Computed values

r²SCAN run on m-hafnium dioxide, O vacancy defect, O site surrounded by 3 Hf atoms averaging 2.08 Å away, m_tot(q = +1) = 1 μB, m_tot(q = 0) = 0 μB, q = 0 not in its ground-state configuration (remark: such energies were too low in their lab check) finished: vertical photoluminescence energy for electron capture at charge +1 = 0.28 eV, vertical photoionisation energy for electron release from charge state 0 = 2.21 eV
PBEsol on HSE06 geometries run on diamond cubic elemental silicon, interstitial B, charge 0, spin 1/2, about Cs symmetry, nucleus: Si with 4 Si at 2.32 to 2.35 Å, 6.67 Å from the atom with the most spin (remark: this charge is never the stable one; the isotropic part lacks core polarization) finished: ²⁹Si isotropic hyperfine coupling constant = -14.7 MHz, b(²⁹Si) (A∥ = a + 2b) = -1.28 MHz
LDA run on Mg and Zr co-doped wurtzite GaN (4.17% and 4.17% of cation sites, respectively), fully relaxed, single Ga44Mg2Zr2N48 SQS (remark: not checked against measurements) finished: unit-cell parameter a = 3.178 Å, lattice constant c = 5.154 Å
HSE06 on r²SCAN geometries run on a-InGaZnO4 cooled at a rate of 3 × 10¹² K/s, Ga atom (bonded to 5 O; 3.39 Å from the defect) at an O vacancy (charge +2; the missing O was bonded to 3 In; nearest metals In at 2.2 Å, In at 2.3 Å, In at 2.4 Å, Zn at 2.8 Å and Ga at 3.4 Å) (remark: such values missed their lab check; a learned potential made the glass; includes a lasting rearrangement of the glass) finished: ⁷¹Ga C_Q = 22.6 MHz
DD-PBE0 run on amorphous In2O3 containing an O_i defect, at a site where it relaxes in charge state 0 to a peroxide ion, with O–In bonds of 2.12 and 2.20 Å on one O and 2.17 and 2.21 Å on the other (remark: a learned potential made the glass; not checked against measurements, and a related check on crystals missed; a single hole may be bound too weakly; one site in one model) finished: effective U of the defect = -0.81 eV
ωB97M-V/SMD//B3LYP-D4 run on intermediate in the aqueous oxidation of the Si-H bond of Si(OSiH3)3-H (a cluster model of silicon's native oxide) by H2O2 with H3O⁺, 3 further explicit waters, etchant at 1 mol/L, its parts already together, multistep oxidation; at this point: adduct finished: WBI(Si–H_leaving) = 0.83, IAO charge on the central Si atom = 1.61 e, q_IAO(leaving H) = -0.19 e
HSE06-D3(BJ)//r²SCAN+rVV10 run on amorphous SiO2 surface bearing 4.1 OH groups per nm², reaction [C7H17NO2Si]H* + HfCl4 → [C7H17NO2Si]HfCl3* + HCl at a full inhibitor layer of (3-aminopropyl)triethoxysilane (bound by APTES + H* → SiC7H18NO2* + C2H6O; 1.4 per nm²), less one molecule per cell,, cell footprint 1.45 nm² (remark: not checked against measurements; one patch of a glass that a learned potential made; the slab has a lower form) finished: E(adsorbed products) − E(separated reactants) = 0.53 eV, ΔEr for non-interacting reactants going to non-interacting products = 0.53 eV
binary-encounter-Bethe (BEB) theory on Hartree-Fock orbitals with an ωB97M-V threshold run on gaseous SbH2(NEtMe), name: (ethylmethylamido)dihydridoantimony (remark: not checked against measurements) finished: kiz (Maxwellian, Te = 2 eV) = 6.9e-16 m³/s, kiz (Maxwellian, Te = 3 eV) = 4.5e-15 m³/s, kiz (Maxwellian, Te = 5 eV) = 2.5e-14 m³/s, kiz (Maxwellian, Te = 10 eV) = 1.2e-13 m³/s
CCSD(T)//ωB97X-D3(BJ) run on gaseous BMe2Et, name: ethyldimethylborane finished: vertical ionization energy = 10.53 eV, adiabatic ionization potential = 9.44 eV
LC-ωPBE-D3(BJ)/SMD//B3LYP-D4 run on OH⁻ attack on an YCl2(H2O)-OY(OH)2(H2O) cluster representing Y2O3 with Y–O bond rupture in aqueous medium, with 3 extra water molecules treated explicitly, 1 mol L⁻¹ etchant, via hydrolysis (remark: this method missed its lab check; the change with temperature is unreliable; rough, as its top isn't a saddle; the metal has fewer neighbors than in many solids, so may react far more easily than its film; the metal may hold too few waters; ωB97M-V's barriers on metals are below measured ones; forms with a further bridge, which can be much lower, were left out) finished: base-10 logarithm of the per-bond Eyring rate in s⁻¹ at 80 °C and an etchant concentration of 1 mol L⁻¹ = 5.3
r²SCAN+rVV10 run on Mo single atom on pristine 1T-phase PtS2 monolayer, free-standing, at the minimum-energy position finished: atom–sheet distance, measured from the sheet's mid-plane = 0.48 Å, QTAIM charge of Mo = 1.48 e, atomic moment of molybdenum by Hirshfeld analysis = 1.25 μB, total magnetisation = 2 μB, shortest Mo-S distance = 2.27 Å, shortest Mo-Pt distance = 2.55 Å
ωB97M-V/SMD//B3LYP-D4 run on aqueous oxidation of the Ge-H bond of GeH(GeH3)2-H (a cluster model of germanium) by H2O2 with HF, 3 extra explicit H2O, preassociated etchant at 1 mol/L, concerted oxidation (remark: this method missed its lab check; the change with temperature is unreliable; B3LYP-D4 and ωB97M-V disagree, so the saddle may be misplaced; probably too high, as this functional overestimates saddles with a long O-O bond; ωB97M-V's barriers for Ge and SiGe are far above those from measured etch rates) finished: overall free-energy barrier ΔG‡ (80 °C, largest climb from the reactants or any earlier minimum) = 155.7 kJ mol⁻¹, common logarithm of the transition-state theory (TST) rate per bond per second with 1 molar pre-associated etchant at 80 °C = -10.2
r²SCAN+rVV10 with HSE06 band edges run on gamma-InSe in R3m, interstitial Ru (remark: a lower state may be missing) finished: highest thermodynamically stable charge state = 1 e
r²SCAN run on polar orthorhombic ZrO2 with Ge substituting for 9.38% of the cations, stress-free, one Zr29Ge3O64 SQS, monodomain, 1 = long axis, 3 = polarization direction with fluorite as the nonpolar reference (remark: not checked against measurements; the polar phase is strongly distorted) finished: stress-form piezoelectric constant (e33) = -2.18 C m⁻², stress-form piezoelectric constant (e31) = -2.28 C m⁻², stress-form piezoelectric constant (e32) = -2.41 C m⁻², stress-form piezoelectric constant (e15) = -0.49 C m⁻², stress-form piezoelectric constant (e24) = 1.50 C m⁻²
PBE0-D3(BJ)/SMD//B3LYP-D4 with no outer waters run on [Zn(H2O)6]²⁺ + C3H3NS ⇌ [Zn(C3H3NS)(H2O)5]²⁺ + H2O in water, ligand, in any protonation state: thiazole (remark: the same calculation in ωB97M-V/SMD missed its lab check; the method's mean absolute error on like measurements is 8.8 log units) finished: log10 of the stability constant at 25 °C = 1.2
RPBE ΔSCF on r²SCAN+rVV10 geometries run on clean C54-TiSi2(001), surface Ti atom (bonded to H and 8 Si; 0.1 Å above the adsorbate-free surface's top heavy atom) beside intact adsorbed SiH4, surface coverage 0.64 nm⁻² (remark: its lab check passed, but had no case like this; the thin slab distorts; the surface is metastable, as it has a lower form) finished: binding energy offset of the titanium 2p3/2 photoemission peak from the substrate's own peak = 0.54 eV
LDA run on rutile TiO2 supercell (8 formula units) with 1 Al substituting for Ti and 1 F for O, lowest in energy of the arrangements tried, relaxed to σij = 0, Cm space group, indexed on the ideal rutile cell with a ≤ b (remark: not checked against measurements; undoped rutile TiO2 comes out much too soft; includes local shifts around the defects) finished: avg. Ti polar shift ∥ a = 0.007 Å, avg. Ti polar shift ∥ b = 0.007 Å, polar displacement parallel to c averaged over titanium sites = 0.052 Å, formal-charge ionic polarization = 9.0 μC/cm2
PBE0-D3(BJ) run on the gas-phase reaction Hf(SiCl3)Cl3 → HfCl3 + SiCl3 (remark: not checked against measurements) finished: bond strength as the dissociation enthalpy at T = 298 K = 257.3 kJ mol⁻¹, molar reaction entropy Δ_rS_m at 298 K and 1 bar = 177 J/(mol K)
harmonic transition-state theory on RPBE//rev-vdW-DF2 run on reaction Ru(C6H6)(chd)* → Ru(cyclo[CH2CHCHCHCHCH])(C6H6)* + H* on Ru(0001) precovered with 7.5 H per nm², 1.59 nm² cell, chd: 1,3-cyclohexadiene (remark: any barrier to entering the layer is left out; may be too fast, as any rise to the separated fragments isn't counted) finished: log₁₀ of the reaction probability per gas-surface collision at 300 °C, without blocking by the layer = -14.9
rev-vdW-DF2//r²SCAN+rVV10 run on uncovered W(110) surface, reaction W(CO)6 → W(CO)5* + CO* (dissociative adsorption), cell cross-section 1.13 nm² parallel to the surface (remark: not checked against measurements) finished: energy of reaction, from isolated reactants to product = -5.10 eV
HISS run on an O vacancy near the interface of SiO2 on Si(111), 2.5 Å into the amorphous SiO2 from interface 2, at a site bonded to 2 Si (remark: one site in one model; one charge is only metastable; the same calculation in HSE06 missed its lab check) finished: thermodynamic transition level ε(+2/0) relative to the Si valence band maximum = -0.77 eV
rev-vdW-DF2//r²SCAN+rVV10 run on SiH3(NMe2) adsorbed on amorphous Si2N2O with 1.7 NH2, 3.4 OH and 3.4 NH per nm², coverage 0.85 per nm², intact (remark: not checked against measurements; one small patch, and a learned potential made the glass; the surface is metastable, as it has a lower form) finished: E_slab+ads − E_slab − E_ads,free = -0.55 eV
r²SCAN with HSE06 band edges run on tetragonal BaTiO3 in P4mm, P on Ba's site (remark: the perfect host is probably unstable at 0 K; a further charge may be stable) finished: highest thermodynamically stable charge state = 3 e, lowest stable charge state = 1 e
r²SCAN+rVV10//rev-vdW-DF2 run on reaction Ti(CH3CH(CH3)O)3(NH)* + H* → Ti(CH3CH(CH3)O)2(NH)* + CH3CH(CH3)OH* on N/Ti-terminated TiN(100) (remark: this method puts whole depositions too far uphill) finished: reaction energy relative to isolated adsorbed species, without coadsorbate interactions = 1.51 eV
HSE run on PtSn4-type Sn4Ir, geometry optimized at the r²SCAN level, axis convention c < a < b finished: vF (Fermi-surface average) = 8.64 ×10⁵ m/s
RPBE run on kotulskite (palladium monotelluride) finished: a-axis lattice constant = 4.246 Å, lattice parameter c = 5.804 Å [experiment: a = 4.152, c = 5.672 Å (diffraction)]
HSE06 ΔSCF on r²SCAN+rVV10 geometries run on hydroxylated (0001) surface of α-Al2O3 with a bridging OH density of 15.3 nm⁻², Cl atom (in BCl; bonded to B) of the adsorbed product of the step O-H* + O-BCl2* → (O)2BCl* + HCl (earlier: BCl3 binds at O-H and loses Cl as HCl), surface coverage 0.73 nm⁻² (remark: not checked against measurements; the product may have lower forms) finished: chemical shift ΔEb of the chlorine 2p3/2 binding energy relative to chlorine bonded to boron in BCl3 vapour = -2.85 eV
PBEsol on r²SCAN geometries run on zirconium monocarbide in Fm-3m, Ru dopant on a Zr site, element-rich limits at μi = μi(pure element) or where a vacancy formation energy reaches zero, other compounds neglected (remark: not checked against measurements) finished: dissolution energy of Ru from bulk Ru (Zr-rich) = 3.28 eV, dissolution energy of Ru from bulk Ru (C-rich) = 2.31 eV
PBE0-D3(BJ) run on gas-phase reaction NbEt5 + H2O → NbEt4(OH) + C2H6 finished: absolute value of the TS imaginary frequency = 1174 cm^-1, internuclear distance of the partially broken O-H bond in the activated complex = 1.206 Å, internuclear distance of the partially broken Nb-C bond in the activated complex = 2.428 Å, TS C-H bond distance (bond being made) = 1.402 Å, TS Nb-O bond distance (bond being made) = 2.230 Å
one-shot HSE06 on r²SCAN+rVV10 orbitals and geometries run on isolated slab with 2 metal-atom layers built from bulk P21/c ZrO2 in the (001) orientation, 27 Å² surface cell, 2 × (one O swapped for 2 F) on each of the top and bottom faces (remark: this method missed its lab check; the k-mesh can miss a band edge) finished: ionisation energy from the bulk band edge (mean of both faces) = 10.45 eV
r²SCAN+rVV10 run on hexagonal boron nitride, Mo dopant on a B site (remark: the spin is unsure) finished: local magnetic moment on the Mo atom in charge state -2, within its PAW sphere = 0.88 μB
r²SCAN+rVV10//rev-vdW-DF2 run on ScSi in Cmcm, (201) surface, axes: 4.0 × 9.9 × 3.7 Å (remark: not checked against measurements) finished: electron work function = 3.69 eV